| Compound | Space group | System | Theory | Remark | Result | lab value |
|---|---|---|---|---|---|---|
| elpasolite InNaCs2Cl6 | - | (110) slab, slab thickness = 7.4 Å | GGA-PBEsol | - | ionization potential 6.9 eV | - |
| TiO2 | No. 137 | - | GGA-PBEsol | - | highest zone-centre vibration of the computed cell 751.1 cm⁻¹ | - |
| Zn3Be3S4Se2 | No. 8 | - | GGA-PBE | - | energy of formation -0.8 eV per atom | - |
| ordered Mg0.5Cd0.5O | No. 123 | - | GGA-PBEsol | - | shear modulus (Hill average) 71.84 GPa; Young's modulus (Hill average) 184.4 GPa; energy of mixing from CdO and MgO in the Fm-3m structure 120.7 meV/atom; Poisson's ratio (Hill average) 0.284; longitudinal speed of sound in a polycrystal 6.289 km/s; transverse speed of sound in a polycrystal 3.456 km/s | - |
| W3NbS2Se6 | No. 156 | V_W^0 (site 1 of 3), pure-element reservoirs, 36-atom supercell | PET-MAD-S 1.6 (machine-learned potential) | doubtful: it includes the strain energy of another functional's geometry | defect formation energy 4.1 eV | - |
| ordered InP0.6Sb0.4 | No. 119 | (100) slab, slab thickness = 8.7 Å | PBE+D3 | - | ionization potential 4.5 eV | - |
| ordered Mg0.2Hg0.6Zn0.2Te | No. 44 | (100) slab, slab thickness = 6.8 Å | optB88-vdW | - | calculated band gap 1.3 eV | - |
| ordered NaBr0.5Cl0.5 | No. 123 | - | GGA-PBEsol | - | shear modulus (Hill average) 13.64 GPa; Young's modulus (Hill average) 34.39 GPa; highest zone-centre vibration of the computed cell 181.4 cm⁻¹; energy of mixing from NaBr and NaCl in the Fm-3m structure 11.82 meV/atom; Poisson's ratio (Hill average) 0.261; longitudinal speed of sound in a polycrystal 3.883 km/s | - |
| SnOsS | No. 31 | (100) slab, slab thickness = 6.1 Å | GGA-PBE | doubtful: it includes the strain energy of another functional's geometry | surface energy 1.3 J/m² | - |
| GeSe2 | No. 72 | - | PBE+D3(BJ) | - | energy of formation -0.2 eV per atom | GeSe2 (phase not stated): formation enthalpy -93.2 kJ/mol (single crystal, 298.15 K, mean of two discrepant calorimetric methods, uncertainty 12 kJ/mol, fluorine combustion) |
| ordered Sn0.5Ge0.5Bi2Te4 | No. 12 | 2D slab, thickness of 2 layers | rVV10 | - | calculated smallest direct gap 0.552 eV | - |
| Ca2CuO3 | Immm | - | GGA-PBEsol | - | volume 12 Å³ per atom | volume 12.56 Å³/atom (diffraction) |
| Ta4HfC5 | No. 12 | (100) slab, slab thickness = 18.3 Å | GGA-PBEsol | - | surface energy 3.9 J/m² | - |
| B1 KF | - | (001) slab, slab thickness = 16.3 Å | PBE+D3(BJ) | - | ionization potential 6.0 eV | KF (Fm-3m): ionisation energy 10.44 eV (photoelectric threshold) |
| HfSeS | No. 156 | 2D slab, number of layers: 1 | LDA | doubtful | ionization potential 6.1 eV | - |
| MoTaS4 | No. 59 | Se_S (next to 1 Mo and 2 Ta), 1 out of 16 | optB88-vdW | - | density of states within about 0.4 eV of the Fermi level 0.417 states/eV per atom | - |
| ordered HfS0.5Se1.5 | No. 156 | I_S, 1 out of 4 | GGA-PBEsol | doubtful: it includes the strain energy of another functional's geometry | substitution energy 0.8 eV | - |
| Nb2Se3SBr4 | Cm | - | PBE+D3(BJ) | - | volume 25 Å³ per atom | - |
| WTaO4 | No. 65 | - | GGA-PBEsol | - | energy of formation -2.3 eV per atom | - |
| ordered Hf1.5Zr1.5N4 | No. 166 | - | LDA | doubtful: it includes the strain energy of another functional's geometry | energy of formation -1.9 eV per atom | - |
| Al2YN3 | No. 36 | (110) slab, slab thickness = 10.0 Å | GGA-PBEsol | - | surface energy 1.8 J/m² | - |
| ZnCdMgTe3 | No. 156 | V_Cd^0, supercell size: 24 atoms | GGA-PBE | doubtful: the moment doesn't fit the electron count, so bands are partly filled on this k-mesh | net spin moment of the cell 0.776 μB; largest spin moment on one atom 0.090 μB | - |
| ordered Sc0.5Al0.5N | No. 156 | (11-20) slab, slab thickness = 8.3 Å | GGA-PBEsol | - | surface energy 1.6 J/m² | - |
| CaTe2 | No. 205 | - | GGA-PBEsol | - | mean electron mass 0.99 electron masses | - |
| RuZrSrBaO6 | No. 216 | - | GGA-PBE | doubtful: it includes the strain energy of another functional's geometry | energy of formation -2.5 eV per atom | - |
| HfO2 | P42/nmc | - | LDA | doubtful: it includes the strain energy of another functional's geometry | energy of formation -4.0 eV per atom | HfO2 (monoclinic, P21/c): formation enthalpy -1113 kJ/mol (298 K) |
| TaSe2 | P63/mmc | Bi substituting for Ta, 1 in 8 | PBE+D3(BJ) | - | substitution energy 3.4 eV | - |
| bcc Fe | - | (111) slab, slab thickness = 4.0 Å | GGA-PBEsol | - | surface energy 3.1 J/m² | Fe (Im-3m): mean surface energy 1.95 J/m² |
| HgTaS2 | No. 166 | (11-20) slab, slab thickness = 9.9 Å | GGA-PBEsol | - | surface energy 0.6 J/m² | - |
| Co2MoB4 | No. 71 | (001) slab, slab thickness = 6.2 Å | GGA-PBEsol | - | surface energy 2.7 J/m² | - |
| ordered InP0.75As0.25 | No. 1 | Pb_In (site 1 of 4), 1 out of 16 | LDA | - | calculated gap between filled and empty levels 0.000 eV | - |
| ordered W0.5Mo0.5O3 | No. 99 | - | GGA-PBE | doubtful: it includes the strain energy of another functional's geometry | energy of formation -2.0 eV per atom | - |